Calculated properties

Compound & Symmetry & System & Functional & Remark & Result & lab value \\
\hline
TlNa & - & (001)-cut slab, approximately 8 Å thick & GGA-PBEsol & - & work function 3.03 eV & - \\
Mg6P3Br2Cl & R32 & - & PET-OMAD-S+D3(BJ) (machine-learned potential) & - & shear modulus (Hill average) 16.72 GPa; Young's modulus (Hill average) 45.33 GPa; highest zone-centre vibration of the computed cell 315.9 cm⁻¹; energy of mixing from Mg2PCl and Mg2PBr in the P-6m2 structure -0.252 meV/atom; Poisson's ratio (Hill average) 0.356 & - \\
Cs₂P₃ & Fmmm, No. 69 & - & GGA-PBEsol & - & lattice constant a 9.351 Å; lattice constant b 9.886 Å; lattice constant c 14.99 Å & a = 9.438, b = 9.972, c = 14.999 Å (diffraction, on the paper's own axes) \\
ordered Sn₀.₅Si₀.₅O₂ & P4̄2₁m, No. 113 & (1 0 0) face, 8.9 Å thin film & HSE03 & - & electron affinity 5.34 eV & - \\
Ge₂Sn & P3m1, No. 156 & In_{Sn} (site 2 of 2), substitution level 1/8 & GGA-PBE & - & substitution energy 0.24 eV & - \\
Sb4S3Se3 & Pm & neutral Sb vacancy (next to 3 S and 3 Se), 40-atom cell, from the pure elements & DFT-LDA & - & formation energy 2.43 eV & - \\
ReNaO₄ & I4₁/a, No. 88 & N_{O}, 6.25% N doping & GGA-PBE & - & theoretical widest gap near the Fermi level 2.474 eV; theoretical gap between filled and empty levels 0.445 eV & - \\
A15 GaNb₃ & - & Si_{Ga}, substitution level 1/8 & GGA-PBE & - & density of states within about 0.4 eV of the Fermi level 1.239 states/eV per atom & - \\
Co & - & (111)-cut slab, thickness ≈ 8 Å, Pt substituted for the outermost Co & revPBE & - & density of states within about 0.2 eV of the Fermi level 0.890 states/eV per atom; spin polarisation near the Fermi level -55.44 %; largest spin moment on one atom 1.802 μB & - \\
Al₁₀Co₃PtRh & Pm, No. 6 & neutral V_{Co} (next to 8 Al, 1 Co and 1 Rh), pure-element reservoirs, 30-atom supercell & r²SCAN & doubtful: it includes the strain energy of another functional's geometry & formation energy 1.84 eV & - \\
Ru2HgSi & P4/mmm & (110) surface, 8.3 Å film & GGA-PBE & - & theoretical band gap 0.00 eV & - \\
In3NAsSb & P3m1 & neutral In vacancy (next to 1 As and 3 Sb), 24-atom cell & r²SCAN & - & density of states within about 0.4 eV of the Fermi level 0.277 states/eV per atom & - \\